{"compound": "K₃Pb₃Sn₂SiH₃", "space_group": "P31m", "method": "r²SCAN+rVV10", "magnetization M [μ_B/atom]": 0.00}
{"compound": "monoclinic Ni₄B₃", "method": "r2SCAN meta-GGA", "mean atomic volume [Å3/atom]": 8.3, "expt.": "volume = 8.52 Å³/atom (diffraction)"}
{"compound": "BaAu2Si2", "space_group": "I4/mmm", "method": "DFT (PBEsol)", "formation energy from the elements [eV per atom]": -0.52}
{"compound": "RbH₂PO₄", "space_group": "P1", "method": "HSE06 hybrid DFT", "theoretical Eg^dir [eV]": 6.83, "ρ [g/cm3]": 2.57, "decomposition energy ΔEd (compound minus competing phases) [meV atom⁻¹]": 24, "expt.": "RbH2PO4 (tetragonal, I-42d): density = 2.8 g/cm³ (single crystal, 298 K)"}
{"compound": "TaNbSe₂Cl₂", "space_group": "P3m1", "method": "r2SCAN meta-GGA", "effective hole mass mh* along the direction of largest mass [mₑ]": 1.89, "separation ΔE between the top valence band and the next lower band at the hole band edge [eV]": 0.66, "minimum energy separation to the next conduction band for states near the CBM [eV]": 0.44, "minimum splitting between the top two valence bands near the VBM [eV]": 0.22, "average in-plane hole effective mass (r2SCAN) [mₑ]": 0.97}
{"compound": "rhombohedral perovskite CsGeBr₃", "method": "r²SCAN+rVV10", "hydrostatic piezoelectric charge coefficient [pC/N]": 36.7, "minimum principal piezoelectric strain coefficient for a field along the polar axis [pC/N]": 3.4, "highest piezoelectric charge constant in shear [pC/N]": 29.7, "maximum thickness-shear mode (TSM) coupling k² [%]": 8.2}
{"compound": "Ti₂InN MAX phase", "method": "r²SCAN+rVV10", "current spin polarization P (majority minus minority) [%]": 0.0, "rms group velocity of electrons at the Fermi energy [10⁵ m/s]": 3.36, "ωp,min over all directions [eV]": 3.18, "resistivity × mean free path (ρλ) [10⁻¹⁶ Ω m²]": 17.4, "ρλ figure of merit along the optimum axis [10⁻¹⁶ Ω m²]": 15.5, "product of bulk resistivity and mean free path along the least favourable axis [10⁻¹⁶ Ω m²]": 18.5}
{"compound": "LiVO₃", "space_group": "R3c", "method": "r²SCAN, static, by perturbation theory", "d_powder(ω = 0) [pm/V]": 23.43, "static second-harmonic d coefficient for like polarizations in the most favorable direction [pm/V]": 31.29}
{"compound": "YSiBr", "space_group": "P-3m1", "method": "r²SCAN+rVV10", "mean atomic volume [Å3/atom]": 24.5}
{"compound": "Li₂SnO₂", "space_group": "C2/c", "method": "r²SCAN+rVV10", "magnetization M [μ_B/atom]": 0.00}
{"compound": "Ba₂AuCdPb₆", "space_group": "Amm2", "method": "r2SCAN meta-GGA", "magnetization M [μ_B/atom]": 0.00}
{"compound": "PtSn4", "space_group": "Ccce", "method": "r²SCAN, for the best-conducting or the mean polarisation", "remark": "above a zero of ε1 at 1.06 eV that is too damped to count", "lowest plasmon energy ħω_p (highest-conductivity or averaged polarization) [eV]": 14.56}
{"compound": "CsTi₂As₂H", "space_group": "P4/mmm", "method": "phonons alone in PBEsol, at 300 K", "electron mean free path λ (300 K) [nm]": 5.9}
{"compound": "NaB₅C", "space_group": "I4/mmm", "method": "r2SCAN meta-GGA", "mean atomic volume [Å3/atom]": 9.6}
{"compound": "Cs₆CdTe₄", "space_group": "P6₃mc", "method": "r²SCAN, of the electrons alone, at long wavelengths", "linear birefringence": 0.020, "refraction index": 2.013}
{"compound": "Ni₂BeSi₂", "space_group": "P-3m1", "method": "r²SCAN, from the Fermi surface", "average plasma frequency ωp [eV]": 5.27}